Simulation summary

hexagonal Nb3CN2 (P-6m2), F substitutional on N (site 2 of 3), 1/16 substitution / r2SCAN / lattice parameter a: 2.987 Å / lattice parameter c: 17.29 Å / mean dopant–neighbour distance over the 6 closest atoms: 2.327 Å / relative change in volume per atom: 0.644 %
2Ha-tantalum(IV) selenide, N substitutional on Se, 1/16 substitution / r²SCAN+D3(BJ) / lattice parameter a: 3.421 Å / lattice parameter c: 12.99 Å / mean dopant–neighbour distance over the 3 closest atoms: 2.019 Å / relative change in volume per atom: -1.431 %
tetragonal GaIr4Sc5 (P4/mmm) / r2SCAN / lattice parameter a: 3.232 Å / lattice parameter c: 16.25 Å / volumetric mass density: 10.40 g/cm3 / nearest-neighbor distance averaged over all atoms: 2.785 Å / minimum distance between any two atoms: 2.758 Å
rhombohedral AlIn3Cd2O8 (R-3m), Pb substitutional on In, 1/6 substitution / r2SCAN / lattice parameter a: 6.481 Å / lattice parameter c: 15.36 Å / mean dopant–neighbour distance over the 6 closest atoms: 2.272 Å / relative change in volume per atom: 2.087 %
monoclinic Sn3Ge2S2Se8 (Cm) / HSE06+D3 / lattice parameter a: 14.21 Å / lattice parameter b: 3.689 Å / lattice parameter c: 14.16 Å / volumetric mass density: 5.357 g/cm3 / nearest-neighbor distance averaged over all atoms: 2.558 Å / ∠(a, c) of the conventional cell: 91.27 °
monoclinic C2NH8Br (P2_1/m), Ge substitutional on N, 1/4 substitution / HSE06+D3 / lattice parameter a: 4.594 Å / lattice parameter b: 5.816 Å / lattice parameter c: 9.527 Å / mean dopant–neighbour distance over the 3 closest atoms: 1.572 Å / relative change in volume per atom: 10.57 %
monoclinic Cd3S2Te (Cm), In substitutional on Cd (next to 3 S and 1 Te), 1/15 substitution / r2SCAN / lattice parameter a: 7.478 Å / lattice parameter b: 12.97 Å / lattice parameter c: 4.357 Å / mean dopant–neighbour distance over the 4 closest atoms: 2.705 Å / relative change in volume per atom: 1.088 %
hexagonal Al5W (P6_322), Ru substitutional on Al (site 1 of 3), 1/40 substitution / r2SCAN / lattice parameter a: 4.871 Å / lattice parameter c: 8.792 Å / mean dopant–neighbour distance over the 12 closest atoms: 2.759 Å / relative change in volume per atom: -0.350 %
orthorhombic Mo3WSe4Te4 (Pmm2) / r²SCAN+rVV10 / lattice parameter a: 3.427 Å / lattice parameter b: 13.78 Å / lattice parameter c: 5.914 Å
orthorhombic Nb3Sc2Ge3 (Amm2) / r2SCAN / lattice parameter a: 5.412 Å / lattice parameter b: 13.65 Å / lattice parameter c: 7.784 Å
tetragonal TaKN2 (I-42d), O substitutional on N, 1/16 substitution / r2SCAN / lattice parameter a: 5.847 Å / lattice parameter c: 8.616 Å / mean dopant–neighbour distance over the 2 closest atoms: 1.964 Å / relative change in volume per atom: 0.327 %
orthorhombic CaVO3 (Pnma) / r2SCAN / lattice parameter a: 5.326 Å / lattice parameter b: 7.501 Å / lattice parameter c: 5.290 Å; vs observed: b = 7.543 Å (orthorhombic GdFeO3-type perovskite, four-axes X-ray diffraction, on the paper's own axes)
tetragonal CuAg2AsS4 (I-4) / r2SCAN / lattice parameter a: 5.699 Å / lattice parameter c: 10.33 Å
rhombohedral MnV3Zr2 (R-3m), Hf substitutional on Zr, 1/8 substitution / r2SCAN / lattice parameter a: 5.293 Å / lattice parameter c: 11.72 Å / mean dopant–neighbour distance over the 16 closest atoms: 3.031 Å / relative change in volume per atom: -0.269 %
tetragonal In3AgAs2S2 (P-4m2), P substitutional on As, 1/8 substitution / r2SCAN / lattice parameter a: 4.213 Å / lattice parameter c: 11.89 Å / mean dopant–neighbour distance over the 4 closest atoms: 2.557 Å / relative change in volume per atom: -0.622 %
1T-silicon ditelluride, Na substitutional on Si, 1/9 substitution / r²SCAN+rVV10 / lattice parameter a: 3.793 Å / lattice parameter c: 6.937 Å / mean dopant–neighbour distance over the 6 closest atoms: 2.982 Å / relative change in volume per atom: 2.620 %